C5H10N2F2 (C2/c): theory against experiment

Volume
- measured: 8.59 Å³/atom (100 K, diffraction)
- calculated, r²SCAN+rVV10: 8.02 Å³/atom